At the hybrid DFT (HSE06) level, AuAsO2 in P21/m, no. 11 shows a calculated E_gap of 2.39 eV.
At the BEEF-vdW level, InGeTe2 in R-3m, no. 166 (+3% biaxial strain in (0001), no Poisson relaxation) (remark: without LO-TO splitting) shows a highest Γ-point phonon frequency of 115 cm⁻¹.
At the DFT (LDA) level, CaAuB in P-6m2, no. 187 (with the lattice vectors of CaIrB) (remark: doubtful) shows a mean carrier speed at the Fermi energy of 5.613 10⁵ m/s.
According to hybrid DFT (HSE06), MgSc2SiO6 in R-3 has a calculated E_gap of 6.51 eV.
According to hybrid DFT (HSE06), InBiS4 in P2/c, no. 13 (remark: without LO-TO splitting) has a highest Γ-point phonon frequency of 485 cm⁻¹.
At the DFT (r2SCAN) level, Ge3Si11 in R3m, no. 160 shows a formation energy from the elements of 0.01 eV per atom.
According to SevenNet-l3i5+D3(BJ) (machine-learned potential), AlInO2Cl2 in Pmm2 has a bulk modulus B of 34 GPa.
At the rSCAN level, Rb2HgGeSe4 in I-42m, no. 121 shows a formation energy from the elements of -0.83 eV per atom.
At the r²SCAN+D3(BJ) level, Ti2SnS5Te in P1, no. 1 shows a formation energy from the elements of -1.08 eV per atom.
At the rev-vdW-DF2 level, ScSb3S6 in R-3, no. 148 (remark: doubtful: it includes the strain energy of another functional's geometry) shows a formation energy from the elements of -0.73 eV per atom.
According to mBEEF, Ga3SiCN3 in Pm, no. 6 has a volume per atom of 11.0 A^3/atom.
According to DFT (r2SCAN), ZnLiVO4 in Cmcm (at 5 GPa) has a static dielectric constant of 10.8. Experimentally, ZnLiVO4 (R-3) at ambient pressure has a static permittivity of 7.6 (microwave dielectric measurement).
According to DFT (r2SCAN), grossite (CaAl4O7) has a mean nearest-neighbour (NN) distance of calcium for a coordination number of 5 of 2.364 angstrom.
At the DFT (r2SCAN) level, Ti4Ta4CrMo in P-1, no. 2 (remark: without LO-TO splitting) shows a highest Γ-point phonon frequency of 263 cm⁻¹.
At the WC level, TiIrRuAl6 in P4mm, no. 99 shows a calculated E_gap of 0.00 eV.
According to TASK, CsMgAuTe2 in Cmme (remark: doubtful) has a directionally averaged hole effective mass (harmonic mean) of 0.853 m_0.
At the DFT (LDA) level, Hg2As3Br in C2/c, no. 15 shows a volume per atom of 23.5 A^3/atom.
At the r²SCAN+rVV10 level, CoPdAg2In in P3m1, no. 156 (biaxial ε∥ = +1.6%, (0001) plane) shows a density of states within about 0.2 eV of the Fermi energy of 0.491 states/eV per atom, a spin polarization near the Fermi level of -26.84 %, a maximum site-projected spin moment of 2.101 μ_B, an E_strained − E_unstrained of 4.870 meV atom⁻¹ and a mean in-plane normal stress in the tension-positive convention of 2.659 GPa.
At the HSEsol level, BaSiSe3 in C2/m, no. 12 shows a calculated E_gap of 2.97 eV.
According to rVV10, NaBO2 in C2/c (remark: doubtful) has a directionally averaged hole effective mass (harmonic mean) of 4.332 m_0.
According to hybrid DFT (HSE06), ZrPdAg in I4mm, no. 107 has a density of states within about 0.4 eV of the Fermi energy of 0.329 states/eV per atom.
According to DFT (r2SCAN), CaZnGeSe4 in I-4, no. 82 has a lowest optical phonon frequency at Γ (imaginary shown as negative) of 58.53 cm⁻¹, an orientationally averaged electronic relative permittivity εr,∞ of 5.489, a long-wavelength index of refraction (isotropic average) of 2.343 and a ne − no of -0.095.
According to PET-OMat-S (machine-learned potential), ZrAuCd2 in P4/mmm, no. 123 has a bulk modulus B of 94 GPa.
According to mTASK, Ba2H3Br in P-3m1, no. 164 (sheared by +1.5% between the [11-20] and [1-100] axes) has a calculated Eg (direct) of 5.441 eV.